Computed values

vdW-DF-C09 predicts that Ta3TiV2C6 in P3m1 (remark: doubtful: it includes the strain energy of another functional's geometry) has a formation energy of -0.72 eV/atom.
TPSS predicts that MnGa4 in Im-3m has a density of states within about 0.4 eV of the Fermi level of 0.326 states/eV per atom and a largest spin moment on one atom of 1.302 μB. Measurements on it find an ordered moment of 0.8 μB (for Mn, at 1.5 K, by neutron powder diffraction, on a polycrystal).
PBEsol predicts that rhombohedral perovskite LaAlO3 (+1.6% equibiaxial strain in (10-10)) (remark: without LO-TO splitting) has a highest zone-center phonon frequency of 730 cm-1.
PBEsol gives MgCl2 in I-42d a mean electronic relative permittivity of 2.318, a long-wavelength refractive index (mean over directions) of 1.522 and a birefringence (extraordinary less ordinary index) of 0.007. In experiments on MgCl2 (hexagonal), the refractive index is 1.59 (at 589 nm, lower of two listed values).
r²SCAN gives Na4Mg2Zn2Sb3As in Fmm2 a volume of 26.4 Å³/atom.
r²SCAN predicts that Sc2PN in P4/mmm (at 4.5 gigapascals) (remark: without LO-TO splitting) has a highest zone-center phonon frequency of 470 cm-1.
r2SCAN-L gives Bi3AsTe6 in R3m (remark: doubtful: it includes the strain energy of another functional's geometry) a formation energy of -0.18 eV/atom.
rVV10 gives NbVS3Te in P3m1 a lattice constant a of 3.404 Å, a lattice constant c of 12.52 Å, a density of 4.860 g/cm³ and a mean distance to the nearest neighbour of 2.500 Å.
SevenNet-0 (machine-learned potential) predicts that IrRu in C2/m has a volume of 14.2 Å³/atom.
r2SCANh gives InS in Pnnm (-3.6% equibiaxial strain in (100)) (remark: doubtful: the result may owe much to the strain of another method's geometry) a calculated smallest direct gap of 2.886 eV. When unstrained InS (orthorhombic, Pnnm) is measured, the smallest direct gap is 2.58 eV (single crystal, 10 K, optical absorption).
r²SCAN gives ordered Mg0.25Hg0.75Se0.25Te0.5S0.25 in Pm (using the MgCd3SeTe2S cell parameters) a mean distance to the nearest neighbour of 2.628 Å and a mean distance from the Hg site to its 4 nearest neighbours of 2.722 Å.
AM05 predicts that Ba2ZrGeO6 in P4/mmm has a volume of 13.4 Å³/atom.
r²SCAN gives SrAl2S4 in Cccm (remark: without LO-TO splitting) a highest zone-center phonon frequency of 523 cm-1.
HSE06 predicts that SrMg2PtPb in I4mm has a volume of 25.5 Å³/atom.
r²SCAN gives Mg2AuRh in Fm-3m (using the Mg2AuAg cell parameters) a calculated band gap of 0.00 eV.
PET-OMAD-S+D3(BJ) (machine-learned potential) gives MgTl2Se4 in R-3m (remark: without LO-TO splitting) a highest zone-center phonon frequency of 258 cm-1.
r²SCAN gives CaGa2O4 in Cmcm (remark: without LO-TO splitting) a highest zone-center phonon frequency of 705 cm-1.
SevenNet-l3i5 (machine-learned potential) predicts that TaV2C3 in P-6m2 has an elastic constant C44 of 122.5 GPa, a Poisson's ratio (Hill average) of 0.284, a longitudinal speed of sound in a polycrystal of 7.434 km/s, a transverse speed of sound in a polycrystal of 4.082 km/s and an elastic Debye temperature of 632.0 K.
PET-MAD-S 1.6+D3(BJ) (machine-learned potential) gives ordered InSe0.75S0.25 in R3m (at 1.5 gigapascals) (remark: without LO-TO splitting) a highest zone-center phonon frequency of 284 cm-1.
BLYP predicts that InTaO4 in Cmmm has a volume of 13.2 Å³/atom. Experimentally, InTaO4 (P2/c) has a volume of 11.98 Å³/atom (diffraction).
PBEsol predicts that CaLaPdAg in F-43m has a volume of 23.8 Å³/atom.
PET-OMat-S (machine-learned potential) predicts that NbRh3 in Pm-3m (+1.5% equibiaxial strain in (110)) has an energy relative to the unstrained cell of 9.901 meV/atom and a mean in-plane stress, positive in tension of 6.978 GPa.
PBEsol gives CdSnN2 in I-42d a formation energy of 0.15 eV/atom.
HSE06 predicts that Pt7Au in Fm-3m has a bulk modulus of 258 GPa.
r2SCAN+D3(BJ)-ATM+SOC gives Pt2CdAl in P4/mmm a volume of 15.5 Å³/atom.
PBEsol gives Al2CO in P-4m2 (+3% equibiaxial strain in (001)) a volume of 11.3 Å³/atom.
HISS+SOC predicts that Ga3AlP3N in R3m has a calculated band gap of 1.30 eV.
SCAN0 gives Zn3SnTe4 in I-42m a volume of 32.0 Å³/atom.
PBEsol gives Pd2CuSn4 in R-3m (at 1 gigapascals) a volume of 20.2 Å³/atom.
PBEsol gives ordered FrAuSe0.5S0.5 in Amm2 a mean electronic relative permittivity of 4.782 and a long-wavelength refractive index (mean over directions) of 2.187.
SevenNet-l3i5 (machine-learned potential) predicts that LaSc2Zn in P4/mmm has an elastic constant C44 of 20.99 GPa, a Poisson's ratio (Hill average) of 0.315, a longitudinal speed of sound in a polycrystal of 3.816 km/s, a transverse speed of sound in a polycrystal of 1.982 km/s and an elastic Debye temperature of 226.8 K.
PBEsol gives SrAuCuGe2 in I-4m2 a density of states within about 0.2 eV of the Fermi level of 0.314 states/eV per atom, a Drude plasma energy (mean over directions) of 5.678 eV, a Drude plasma energy (in the basal plane) of 5.073 eV, a Drude plasma energy (along c) of 6.727 eV, a resistivity times mean free path, ρλ (mean over directions) of 13.76 10⁻¹⁶ Ω m² and a resistivity times mean free path, ρλ (in the basal plane) of 16.33 10⁻¹⁶ Ω m².